Calculated properties

GeSi3O8 [P-4m2], at 6 GPa by rigid-ion Morse (force field) -> V/N 17.2 Å³/atom
rhombohedral Mg$_4$CePtAg$_2$ [#166], -0.5% uniaxial strain along [11-20] by PET-OMat-S (machine-learned potential) -> elastic strain energy 0.088 meV/atom, applied uniaxial stress (σ > 0 for tension) -0.240 GPa
orthorhombic tridymite (SiO$_2$) [#20], -4.5% uniaxial strain along [010] by rigid-ion Morse (force field) (remark: doubtful: it relaxed to a cell whose proportions differ from the given one's by over 8%) -> elastic strain energy 7.426 meV/atom, applied uniaxial stress (σ > 0 for tension) -3.204 GPa
tetragonal Zr$_2$Ag [#139], -1% uniaxial strain along [100] by LDA (VWN) -> calculated band-gap energy 0.00 eV
trigonal ordered Sn$_{0.0625}$Ge$_{0.5625}$Si$_{0.375}$ [#156], +2.4% biaxial strain in the (0001) plane by GGA-PBEsol -> calculated band-gap energy 0.00 eV
trigonal ordered Si$_{0.5}$Ge$_{0.5}$ [#156], at 1 GPa by GGA-PBE (remark: doubtful) -> electron effective mass m* 0.19 m₀
cubic ZrC [#216], on the lattice of SnC by DFT-LDA -> bulk modulus K 156 GPa [observed: unstrained ZrC (Fm-3m): bulk modulus 223.1 GPa]
tetragonal Zn$_3$SSe$_2$ [#119], -3% uniaxial strain along [001] by r²SCAN -> elastic strain energy 3.383 meV/atom, applied uniaxial stress (σ > 0 for tension) -1.527 GPa
orthorhombic ordered SrHf$_{0.5}$Ti$_{0.5}$O$_3$ [#38] by rVV10 -> V/N 13.5 Å³/atom
trigonal LuAgZnP$_2$ [#156] by GGA-PBEsol -> bulk modulus K 98 GPa
CaHfAg2Sn4 [P4/mmm], -1.5% uniaxial strain along [110] by GGA-PBE -> V/N 23.2 Å³/atom
trigonal HfMoS$_2$Te$_2$ [#156], +0.8% biaxial strain in the (0001) plane by GGA-PBEsol -> mean density of states in a window of roughly ±0.2 eV centred on E$_F$ 0.391 states/eV per atom
orthorhombic VFeS$_2$F$_2$ [#25] by rev-vdW-DF2 -> V/N 14.4 Å³/atom
monoclinic ordered SnS$_{1.25}$Se$_{0.75}$ [#8], -3% biaxial strain in the (100) plane by DFT-LDA -> elastic strain energy 11.23 meV/atom, average in-plane normal stress (+ tensile, − compressive) -2.707 GPa
tetragonal Li$_2$MnCoP$_2$ [#115] by PBE+rVV10L -> mean density of states in a window of roughly ±0.2 eV centred on E$_F$ 0.552 states/eV per atom
GeSi3 [P-4m2], -1.5% biaxial strain in the (001) plane by GGA-PBEsol (remark: without LO-TO splitting) -> highest-frequency Γ mode without LO–TO splitting 495 cm-1 [observed: Si0.75Ge0.25 (diamond-type random alloy, Fd-3m): highest zone-centre phonon 502 cm⁻¹ (film, 300 K, Raman scattering)]
hexagonal Ga$_3$V$_3$P$_8$ [#174] by RPBE (remark: doubtful: it includes the strain energy of another functional's geometry) -> formation energy per atom -0.01 eV atom⁻¹
zinc-blende CdTe, -1.2% biaxial strain in the (001) plane by GGA-PBE -> lowest optical-branch frequency at the BZ center (negative for an imaginary mode) 132.6 cm-1
rhombohedral ScFe$_2$BiO$_6$ [#146] by SevenNet-0 (machine-learned potential) (remark: without LO-TO splitting) -> highest-frequency Γ mode without LO–TO splitting 668 cm-1
tetragonal TiVCr$_2$C$_2$ [#99] by GGA-PBEsol -> V/N 10.2 Å³/atom
HfGeO4 [Pmn21], +1.6% biaxial strain in the (001) plane by GGA-PBEsol -> calculated smallest valence-to-conduction band gap at the same k-point 4.006 eV
Li2TaNbO6 [R-3], -3.6% uniaxial strain along [0001] by rSCAN (remark: doubtful) -> electron effective mass m* 0.65 m₀
hexagonal Na$_2$S [#194] by PBEsol+D3(BJ) -> formation energy per atom -1.13 eV atom⁻¹ [observed: Na2S (Fm-3m): formation enthalpy -372.4 kJ/mol (298 K)]
tetragonal Rh$_2$NiAgAl$_{12}$ [#139] by r²SCAN -> calculated band-gap energy 0.00 eV